Calculated properties

- CdSn3O4 (space group I4mm), external pressure of 8 GPa: r2SCAN+D3(BJ) mean atomic volume 14.6 Å³ per atom
- Ag6CdIn (space group P4/mmm): PET-OMat-S (machine-learned potential) mean atomic volume 18.8 Å³ per atom
- CdHgZn3Te5 (space group R3m): Stillinger-Weber (force field) mean atomic volume 30.4 Å³ per atom
- Ge5Si8C (space group R3m): MACE-MPA-0 (machine-learned potential) mean atomic volume 20.0 Å³ per atom
- Pb2Zn2SSe3 (space group R3m): SG4 mean atomic volume 27.6 Å³ per atom
- La2AgP2O (space group C2/m): GGA-PBEsol mean atomic volume 20.3 Å³ per atom
- Ag2ZnGeSe2Te2 (space group P1): PET-MAD-S 1.6 (machine-learned potential) mean atomic volume 28.1 Å³ per atom
- Mn4CrSi3 (space group I4/mcm): r²SCAN (remark: doubtful) mean atomic volume 12.3 Å³ per atom
- YbI2 (space group Pnnm): r²SCAN mean atomic volume 40.3 Å³ per atom
- AlGeTe3 (space group P21/m): GGA-PBEsol mean atomic volume 29.1 Å³ per atom
- PtPdSi2 (space group P21/m): GGA-PBEsol mean atomic volume 14.7 Å³ per atom
- RuRh (space group P-3m1), +1% strain applied along the [11-20] axis: r²SCAN mean atomic volume 13.7 Å³ per atom
- Ba2YFe3O8 (space group P4/mmm), biaxially strained by -2.25% in the (100) plane: CHGNet 0.3.0 (machine-learned potential) mean atomic volume 13.3 Å³ per atom
- Zr2V3Cu (space group R-3m): GAM mean atomic volume 16.6 Å³ per atom
- Ti3Ta3C4 (space group P3m1): GGA-PBEsol mean atomic volume 12.6 Å³ per atom
- BaSr2Bi2O6 (space group I4/mmm): r2SCAN+D3(BJ)-ATM mean atomic volume 18.2 Å³ per atom
- Ni2AgIn2 (space group P3m1): r2SCAN-L mean atomic volume 17.3 Å³ per atom
- KLiSeO4 (space group Imm2), F-43m site ordering: GGA-PBEsol mean atomic volume 18.7 Å³ per atom
- MnFe2Ni8 (space group C2/m): PET-OMat-S (machine-learned potential) mean atomic volume 11.1 Å³ per atom
- In2B2PAs3 (space group Cm), biaxially strained by -0.75% in the (010) plane: GGA-PBEsol mean atomic volume 19.2 Å³ per atom
- Ba6Bi3S2 (space group I4/mmm): MACE-MPA-0 (machine-learned potential) mean atomic volume 46.0 Å³ per atom
- Hg3Zn3Se5Te (space group P3m1): SevenNet-0 (machine-learned potential) mean atomic volume 28.2 Å³ per atom
- AgSnGaF6 (space group P3), biaxially strained by -1.5% in the (0001) plane: rev-vdW-DF2 mean atomic volume 13.5 Å³ per atom
- Sc4RuCo (space group I422), external pressure of 4 GPa: r²SCAN mean atomic volume 18.4 Å³ per atom
- NaGaTe2 (space group P-4m2): PET-OMat-S (machine-learned potential) mean atomic volume 35.5 Å³ per atom
- beta-acetonitrile (C2H3N) (space group Cmc21), external pressure of 2 GPa: r2SCAN+D3(BJ) mean atomic volume 8.4 Å³ per atom [experimental value: C2H3N (Cmc21) at ambient pressure: volume 10.74 Å³/atom (206 K, diffraction)]
- C6N4 (space group P21/c): r2SCAN+D3(BJ) mean atomic volume 14.8 Å³ per atom
- C6H8N2 (space group P21/c), external pressure of 6 GPa: r2SCAN+D3(BJ) mean atomic volume 6.8 Å³ per atom [experimental value: C6H8N2 (P21/c) at ambient pressure: volume 9.21 Å³/atom (296 K, diffraction)]
- Ni5Pd (space group P4/mmm), without spin polarization: r2SCAN+rVV10 mean atomic volume 11.1 Å³ per atom
- Pb2SnZnTe4 (space group P4/mmm), external pressure of 6 GPa: PET-OMat-S (machine-learned potential) mean atomic volume 28.8 Å³ per atom
- rhombohedral GaF3: PET-MAD-S 1.6 (machine-learned potential) mean atomic volume 11.4 Å³ per atom [experimental value: volume 11.77 Å³/atom (293 K, diffraction)]
- YMn3Zn9 (space group C2/m): r²SCAN (remark: not the ground state; doubtful) mean atomic volume 15.7 Å³ per atom